{"formula": "WSnS3Se", "sg": "P3m1", "case": "(0001) plane strained biaxially by +1%", "xc": "vdW-DF-C09", "density of states within about 0.2 eV of the Fermi energy [states/eV per atom]": 0.279}
{"formula": "Sc4InN5", "sg": "R-3m", "xc": "PET-MAD-S 1.6 (machine-learned potential)", "volume [Å³/atom]": 12}
{"formula": "Cd2SeS", "sg": "Pmn2_1", "case": "(001) plane strained biaxially by +1.5%", "xc": "GGA-PBE", "harmonic mean of the directional hole effective masses [mₑ]": 0.214, "strain energy [meV/atom]": 1.492, "mean in-plane normal stress in the tension-positive convention [GPa]": 0.637}
{"formula": "NbTa3O8", "sg": "Cm", "xc": "GGA-PBE", "remark": "doubtful: it includes the strain energy of another functional's geometry", "formation energy per atom [eV per atom]": -2.6}
{"formula": "Pd3Au3Sn2", "sg": "Pmm2", "case": "(001) plane strained biaxially by -1.6%", "xc": "r2SCAN+rVV10", "density of states within about 0.2 eV of the Fermi energy [states/eV per atom]": 0.389}
{"formula": "Hf3ZrO8", "sg": "I-42m", "case": "(100) plane strained biaxially by +2.4%", "xc": "GGA-PBE", "remark": "doubtful", "harmonic mean of the directional hole effective masses [mₑ]": 1.458}
{"formula": "Heusler MnPd2Sb", "sg": "Fm-3m", "xc": "PET-OMat-S (machine-learned potential)", "volume [Å³/atom]": 17, "measured": "volume 16.48 Å³/atom (diffraction)"}
{"formula": "CuBF4", "sg": "Cmcm", "xc": "LAK", "remark": "doubtful: it includes the strain energy of another functional's geometry", "formation energy per atom [eV per atom]": -2.5}
{"formula": "SnGeO4", "sg": "Cmmm", "case": "(010)-plane biaxial strain: +3%, cell clamped out of plane", "xc": "GGA-PBE", "remark": "without LO-TO splitting", "highest Γ-point phonon frequency [1/cm]": 692}
{"formula": "CdZnTe2", "sg": "P3m1", "xc": "PBE+D3", "remark": "without LO-TO splitting", "highest Γ-point phonon frequency [1/cm]": 192}
{"formula": "HfSnTe4", "sg": "P2/m", "xc": "rev-vdW-DF2", "density of states within about 0.2 eV of the Fermi energy [states/eV per atom]": 0.456}
{"formula": "TiOCl", "sg": "Pmmn", "case": "-1.5% biaxial strain in the (001) plane", "xc": "r2SCAN+D3(BJ)", "maximum first-shell bond length around titanium [Å]": 2.072, "lattice strain Δd/d_0 of the (001) planes [%]": 1.723}
{"formula": "orthorhombic GeSe", "case": "uniaxial [001] strain of +1.5%", "xc": "r2SCAN+rVV10", "computed E_g (direct) [eV]": 1.022, "measured": "unstrained GeSe (orthorhombic layered, Pnma): smallest direct gap 1.21 eV (300 K, photoreflectance)"}
{"formula": "Fe5Co2", "sg": "Fmmm", "case": "(001) plane strained biaxially by +0.8%", "xc": "GGA-PBEsol", "volume [Å³/atom]": 11}
{"formula": "BaHfNi4Al6", "sg": "P6/mmm", "case": "(0001)-plane biaxial strain: +2.4%, cell clamped out of plane", "xc": "GGA-PBEsol", "density of states within about 0.4 eV of the Fermi energy [states/eV per atom]": 0.628, "strain energy [meV/atom]": 13.22, "mean in-plane normal stress in the tension-positive convention [GPa]": 5.236}
{"formula": "SiGe", "sg": "Imm2", "xc": "GGA-PBE", "computed E_g (direct) [eV]": 0.484}